Ni2Co3Y (P6/mmm)
functional: GGA-PBEsol
net magnetization: 0.79 Bohr magnetons per atom

Ac2SeS2 (Pnma)
functional: r2SCAN+D4
volumetric mass density: 6.96 g/cc
energy above the lowest-energy combination of other phases: 7 meV per atom

H6O2LiAl3F12 (R-3m)
functional: r2SCAN+rVV10
volume per atom: 9.8 Å³ per atom

rock-salt MnO (Fm-3m)
functional: r2SCAN+U
site magnetic moment (max.): 4.25 μB
net magnetization: 0.00 T
min(E_non-FM) − EFM: -71 meV per magnetic atom
observed: ordered moment 4.79 μB (for Mn)

Rb2S3 (Cmc21)
functional: GGA-PBE
formation energy from the elements: -0.80 eV atom⁻¹

AlFeBaSe4 (P-1)
functional: r2SCAN+rVV10
volume per atom: 27.3 Å³ per atom

Tl2O3 (R-3c)
functional: r2SCAN meta-GGA
volumetric mass density: 10.54 g/cc
energy above the lowest-energy combination of other phases: 23 meV per atom
energy of cohesion: 3.30 eV atom⁻¹
DOS at the Fermi level: 0.04 per eV per atom
observed: Tl2O3 (Ia-3): density 10.038 g/cm³ (273 K, vacancy-containing, oxygen-deficient sample), cohesive energy 3.12 eV per atom (heats of formation)

NaPt3O6 (Cmmm)
functional: r2SCAN meta-GGA
theoretical band gap: 0.00 eV

Pt2CsSe3 (R-3m)
functional: HSE06 hybrid DFT
theoretical direct band gap: 1.76 eV

PbCa2 (Pnma)
functional: HSE06 hybrid DFT
theoretical direct band gap: 0.37 eV
observed: band gap 0.46 eV (temperature dependence of resistivity)

UO2 (Cmce)
functional: HSE06 hybrid DFT
theoretical band gap: 2.74 eV
observed: UO2 (fluorite (cubic), Fm-3m): band gap 2.1 eV (single crystal, spectroscopic ellipsometry)

SBr2 (Cc)
functional: r2SCAN+rVV10
remark: without LO-TO splitting
maximum zone-center phonon frequency (no LO-TO splitting): 390 cm⁻¹

C15 CaPt2 (Fd-3m)
functional: r2SCAN meta-GGA
volumetric mass density: 12.76 g/cc
energy above the lowest-energy combination of other phases: -99 meV per atom
energy of cohesion: 5.51 eV atom⁻¹
DOS at the Fermi level: 0.68 per eV per atom

Ni3Ti (R-3m)
functional: GGA-PBE
volumetric mass density: 7.90 g/cc
energy above the lowest-energy combination of other phases: 7 meV per atom
energy of cohesion: 5.37 eV atom⁻¹
DOS at the Fermi level: 0.25 per eV per atom

anhydrite (CaSO4) (Cmcm)
functional: HSE06 hybrid DFT
theoretical direct band gap: 8.52 eV
volumetric mass density: 2.92 g/cc
energy above the lowest-energy combination of other phases: -240 meV per atom
observed: density 2.96 g/cm³ (orthorhombic, 298 K)

CaSrLi2H6 (P4/mmm)
functional: DD-RSH-CAM with spin-orbit coupling
theoretical difference between the lowest direct and fundamental band gaps (E_dir − Eg) in DD-RSH-CAM: 0.02 eV

PClF4 (Cmcm)
functional: r2SCAN+D4
volume per atom: 16.5 Å³ per atom

RhCuTl2Br6 (R-3)
functional: r2SCAN+rVV10
net magnetization: 0.00 Bohr magnetons per atom

GaZn2CuO4 (P-3m1)
functional: r2SCAN meta-GGA
volumetric mass density: 5.95 g/cc
energy of cohesion: 4.17 eV atom⁻¹

MgTiTeO6 (P42nm)
functional: HSE06 hybrid DFT
theoretical direct band gap: 3.60 eV

NiMnBaAs2 (P4/nmm), transition: Néel
functional: PBE disordered spins, mean field
MFA antiferromagnetic ordering temperature T_N from disordered magnetic moments: 1572 K

SnHfSe2S (Pmn21)
functional: HSE06+D3
formation energy from the elements: -1.17 eV atom⁻¹

CaHgO2 (R-3m)
functional: the Bethe-Salpeter equation (on r2SCAN's bands)
Bethe-Salpeter binding energy Eb of the first singlet exciton: 0.869 eV
E(S1) − E(T1): 428.6 meV

CdCs3Br5 (I4/mcm)
functional: r2SCAN meta-GGA
formation energy from the elements: -1.74 eV atom⁻¹

YKO2 (R-3m)
functional: r2SCAN+rVV10
formation energy from the elements: -3.07 eV atom⁻¹

Re4LiNa3O16 (P1)
functional: HSE06 hybrid DFT
theoretical band gap: 6.06 eV

NaGaOS (Pmc21)
functional: r2SCAN meta-GGA
volumetric mass density: 3.19 g/cc
energy above the lowest-energy combination of other phases: -14 meV per atom

VHfF6 (R-3)
functional: r2SCAN meta-GGA
site magnetic moment (max.): 2.26 μB
net magnetization: 0.00 T
min(E_non-FM) − EFM: -2 meV per magnetic atom

LuSBr (Pmmn)
functional: rev-vdW-DF2
volume per atom: 27.8 Å³ per atom

zinc-blende MgSe (F-43m)
functional: PBEsol, at 300 K with vibrations
PBEsol volume at 300 K including vibrational effects: 26.34 Å³ per atom

Ga3CuMn4 (I4/mmm)
functional: r2SCAN meta-GGA
volumetric mass density: 7.21 g/cc
energy above the lowest-energy combination of other phases: 49 meV per atom
energy of cohesion: 3.33 eV atom⁻¹
DOS at the Fermi level: 0.83 per eV per atom

Pb12Pt4La (Im-3)
functional: DFT-LDA
volume per atom: 26.5 Å³ per atom